Simulation summary

compound; symmetry; system; method; remark; result; measured
AlPS4; I-4; -; HSE06+D3(BJ); -; calculated smallest direct gap 3.816 eV; -
W2Co6Al3Cu; I4mm; -; HSE; -; volume 11.6 Å³/atom; -
CaZr2Ir2; Fmmm; -; DFT-LDA; -; density of states within about 0.4 eV of the Fermi level 0.660 states/eV per atom; -
chalcopyrite LiGaSe2; -; -; r²SCAN; -; calculated smallest direct gap 2.704 eV; band gap 3.4 eV (powder, optical band gap)
tetragonal VIr; -; (100) biaxial strain, ε∥ = +1%, ε⊥ = 0; revTPSS; -; "density of states within about 0.2 eV of the Fermi level 1.089 states/eV per atom; mean Fermi velocity 4.467 10⁵ m/s; energy relative to the unstrained cell 5.536 meV/atom; mean in-plane stress, positive in tension 6.933 GPa"; -
Rb2CsNbO4; I-42m; -; GGA-PBEsol; -; "lowest optical phonon at the zone centre (negative if imaginary) 49.95 cm⁻¹; mean electronic relative permittivity 2.772; long-wavelength refractive index (mean over directions) 1.665; birefringence (extraordinary less ordinary index) -0.036"; -
NaAlSbH; R3m; -; r²SCAN; -; electron effective mass 0.34 m_e; -
PbHgTeSe; Cm; -; DFT-LDA; doubtful: it relaxed to a cell whose proportions differ from the given one's by over 8%; hole mass (harmonic mean over directions) 0.573 m_e; -
KO; P63/mmc; -; DFT-LDA; without LO-TO splitting; highest zone-center phonon 840 cm-1; KO (Cmce): highest zone-centre phonon 762 cm⁻¹ (powder, Raman)
As2Se3; C2/m; -3% uniaxial strain parallel to [100]; r2SCAN+D3(BJ); without LO-TO splitting; highest zone-center phonon 251 cm-1; -
CoNi3Pd2; P3m1; -; HSE; -; volume 13.2 Å³/atom; -
Sr3La4O9; R32; -; r²SCAN; -; formation energy -3.30 eV/atom; -
Sc2InN3; C2/c; -; GGA-PBEsol; -; "lowest optical phonon at the zone centre (negative if imaginary) 132.7 cm⁻¹; mean lattice thermal conductivity at 300 K 10.36 W/(m K); mean lattice thermal conductivity at 300 K with a single isotope of each element 10.37 W/(m K)"; -
Cd4ZnSeTe4; I-4m2; -; DFT-LDA; -; volume 31.2 Å³/atom; -
NaLiRaSnSe4; I-4; -; PET-MAD-S 1.6 (machine-learned potential); -; "shear modulus (Hill average) 13.83 GPa; Young's modulus (Hill average) 35.88 GPa; highest zone-centre vibration of the computed cell 305.6 cm⁻¹; energy of mixing from Li2RaSnSe4 and Na2RaSnSe4 in the I-42m structure -8.523 meV/atom; Poisson's ratio (Hill average) 0.297; longitudinal speed of sound in a polycrystal 3.162 km/s"; -
epsilon-MoO3; -; +0.75% uniaxial strain parallel to [001]; rVV10; -; calculated smallest direct gap 2.680 eV; MoO3 (orthorhombic alpha-MoO3, Pnma): smallest direct gap 3.2 eV (nanostructure, diffuse reflectance spectroscopy)